Calculated properties

| compound | space group | system | method | remark | result | measured |
|---|---|---|---|---|---|---|
| Hf2Zr2C | P4/mmm | 3 + 3 superlattice | BEEF-vdW | - | cell volume per atom 19.4 Å³ per atom | - |
| monoclinic NaLiTi2S4 | #10 | 1 + 1 superlattice | SevenNet-l3i5 (machine-learned potential) | - | Voigt–Reuss–Hill shear modulus 32.82 GPa; VRH Young's modulus 83.50 GPa; Poisson's ratio from the Hill-averaged bulk and shear moduli 0.272; vL (polycrystal) 5.882 km/s; vt (polycrystal) 3.291 km/s; θD^el 420.9 K | - |
| TiIr2Cu | P4/mmm | - | PBEsol | - | cell volume per atom 13.5 Å³ per atom | - |
| tetragonal Ta4MoWFe2 | #123 | 1 + 1 superlattice | TM | - | total magnetic moment per atom 0.16 μB/atom | - |
| orthorhombic BaSrCaSnO | #47 | 3 + 3 superlattice | MACE-MPA-0+D3(BJ) (machine-learned potential) | - | cell volume per atom 27.2 Å³ per atom | - |
| monoclinic AuIn2Sn2Sb | #10 | 1 + 1 superlattice | LDA | - | average DOS within approximately ±0.4 eV of the Fermi level 0.420 states/eV per atom | - |
| orthorhombic NbIrSi | #62 | - | HSE06 | - | average DOS within approximately ±0.4 eV of the Fermi level 0.207 states/eV per atom | - |
| MoWPt2Pd2 | Pmm2 | 1 + 1 superlattice | PBEsol | - | cell volume per atom 14.7 Å³ per atom | - |
| orthorhombic ordered Ba0.5Ca0.5Ag2 | #51 | 2 + 2 superlattice | v2-sregTM | - | average DOS within approximately ±0.4 eV of the Fermi level 0.452 states/eV per atom | - |
| orthorhombic LaSc3As4 | #65 | - | r²SCAN | - | cell volume per atom 22.9 Å³ per atom | - |
| monoclinic AgGa2S3Br | #8 | - | vdW-DF3-opt1 | - | calculated energy band gap 1.15 eV | - |
| TaPdPtNi | P4/mmm | 2 + 2 superlattice | EAM (force field) | doubtful: it relaxed to a cell whose proportions differ from the given one's by over 8% | compression modulus 209 GPa | - |
| orthorhombic PdSn4 | #68 | - | r²SCAN | - | cell volume per atom 24.2 Å³ per atom | volume = 23.55 Å³/atom (diffraction) |
| CoPdSi2 | P21/m | 1 + 1 superlattice | MACE-MPA-0 (machine-learned potential) | - | heat of formation -0.55 eV atom⁻¹ | - |
| LaScAg2Cd2P4 | P3m1 | 1 + 1 superlattice | r²SCAN | - | cell volume per atom 20.9 Å³ per atom | - |
| tetragonal SrCaNb2O6 | #123 | 2 + 2 superlattice | PBEsol+DMFT | - | largest long-lived d-shell local moment in the paramagnetic state 0.188 Bohr magnetons; instantaneous d-shell moment (maximum over sites) 1.500 Bohr magnetons; ratio of the quasiparticle effective mass to the band mass 1.213 | - |
| monoclinic Ti2PdIrSiGe | #6 | 1 + 1 superlattice | SevenNet-l3i5 (machine-learned potential) | - | cell volume per atom 15.3 Å³ per atom | - |
| monoclinic SnPbSb2O4ICl | #8 | 2 + 2 superlattice | PBEsol | - | electron effective mass 0.34 m_e | - |
| Ti4NiPt | P4/nmm | 2 + 2 superlattice | r²SCAN | - | heat of formation -0.52 eV atom⁻¹ | - |
| Co4Rh | I4/m | - | PET-OMat-S (machine-learned potential) | - | compression modulus 142 GPa | - |
| tetragonal Pd2Al | #140 | - | r²SCAN | - | average DOS within approximately ±0.4 eV of the Fermi level 0.348 states/eV per atom | - |
| Mn2CoRhZn4 | P4/mmm | 1 + 1 superlattice | HSEsol | - | total magnetic moment per atom 1.25 μB/atom | - |
| cubic VRu3 | #221 | - | MACE-MPA-0 (machine-learned potential) | - | compression modulus 262 GPa | - |
| orthorhombic CrHfTaC3 | #44 | - | PBEsol | - | average DOS within approximately ±0.4 eV of the Fermi level 0.452 states/eV per atom; degree of spin polarisation around EF 38.56 %; largest atomic spin magnetic moment 1.914 Bohr magnetons | - |
| MoCo3Pt4 | I4/mmm | - | r²SCAN | - | heat of formation -0.17 eV atom⁻¹ | - |
| Hg4SrBi2 | R-3m | - | MS-B86bl | doubtful: it includes the strain energy of another functional's geometry | heat of formation -0.28 eV atom⁻¹ | - |
| tetragonal KBrF | #139 | - | PET-MAD-S 1.6+D3(BJ) (machine-learned potential) | - | heat of formation -2.12 eV atom⁻¹ | - |
| triclinic Cd3Hg3S4Se2 | #1 | 1 + 1 superlattice | PBEsol | - | θD^el 176.0 K | - |
| SiP | - | 2D form, two layers, parallel, P over Si | vdW-DF3-opt2 | - | VBM depth below vacuum 5.63 eV | - |
| rhombohedral Ti2Ru3BiSb | #160 | 1 + 1 superlattice | MVS | - | electron effective mass 0.64 m_e | - |
| trigonal SrCaAg2P2 | #164 | - | PBEsol | - | compression modulus 67 GPa | - |
| tetragonal Cu6InSn | #123 | 1 + 1 superlattice | PBEsol | - | compression modulus 134 GPa | - |